We ran GGA-PBEsol on ZnSiS3 (space group Cc) (+3% [001] uniaxial strain, lateral dimensions fixed) (remark: doubtful) and found that its hole effective mass (harmonic mean over directions) is 1.487 m_0.
When InGa3As2Sb2 (space group Cmm2) ((001) biaxial strain, ε = +2%) is calculated with GGA-PBE, the longest In–X distance (X = first-shell neighbor) is 2.807 angstrom and the ε_zz (z normal to the (001) plane) is -1.907 %.
When CdMn2ZnTe4 (space group Cm) ((001) biaxial strain, ε = +2%) is calculated with GGA-PBEsol, the longest Cd–X distance (X = first-shell neighbor) is 2.829 angstrom and the ε_zz (z normal to the (001) plane) is -2.423 %.
When GaB2N2As (space group P3m1) (at 2.5 GPa) is calculated with DFT-LDA, the electronic DOS in a window of about ±0.2 eV centered on the Fermi energy is 0.038 states/eV per atom.
We ran r²SCAN on Ga5Al3Te8 (space group P3m1) (in the unit cell of Ga5Al3Se8) (remark: doubtful: the gap is so narrow that the bands may be crossed or inverted) and found that its calculated direct gap E_g,dir is 2.269 eV.
We ran PET-MAD-S 1.6 (machine-learned potential) on Al2NP (space group P-4m2) and found that its C44 is 92.40 GPa, its Voigt-Reuss-Hill Poisson ratio ν_VRH is 0.284, its empirical-model Hv is 10.23 GPa, its polycrystalline longitudinal elastic wave velocity v_l is 8.976 km/s, its polycrystalline transverse sound velocity is 4.932 km/s and its θ_D^el is 667.5 K.
When FeTeSe (space group Pmn2_1) is calculated with PET-OMat-S (machine-learned potential), the Hill shear modulus is 74.44 GPa and the Young's modulus (Voigt–Reuss–Hill average) is 183.6 GPa.
We ran DFT-LDA on HgCdS2 (space group P6_3mc) and found that its volume is 24.7 Å3/atom.
When Ga2AlP3 (space group Cc) is calculated with PBE+D3 (remark: doubtful: it includes the strain energy of another functional's geometry), the E_f is -0.50 eV per atom.
We ran GGA-PBE on Heusler MnRu2Si (ε_biax = +3% in the (001) plane, all other strains zero) and found that its magnetic moment per atom is 0.75 μB per atom.
Measurements on AgGaTe2 (I-42d) find a longitudinal speed of sound of 2.99 km/s and a Debye temperature of 212 K (chalcopyrite). We ran PET-OMat-S (machine-learned potential) on AgGaTe2 (space group I-42d) and found that its C44 is 21.48 GPa, its Voigt-Reuss-Hill Poisson ratio ν_VRH is 0.325, its polycrystalline longitudinal elastic wave velocity v_l is 3.281 km/s, its polycrystalline transverse sound velocity is 1.669 km/s and its θ_D^el is 175.9 K.
When SnSiO4 (space group Cmmm) is calculated with GGA-PBEsol, the wavenumber of the lowest-lying optical phonon at the Brillouin zone centre (negative if imaginary) is 135.0 cm^-1 and the average high-frequency dielectric constant is 4.078.
When Sn3SeTe2 (space group P-3m1) ((0001) biaxial strain, ε = -0.75%) is calculated with GGA-PBE (remark: without LO-TO splitting), the ω_max(Γ) is 138 cm^-1.
When Sr2OF2 (space group Cmmm) is calculated with GGA-PBEsol, the calculated band gap is 2.79 eV.
We ran PET-OMat-S (machine-learned potential) on IrNiCu (space group P3m1) and found that its E_f is 0.07 eV per atom.
When TaNbN2 (space group P-6) is calculated with LDA (VWN), the electronic DOS in a window of about ±0.4 eV centered on the Fermi energy is 0.096 states/eV per atom.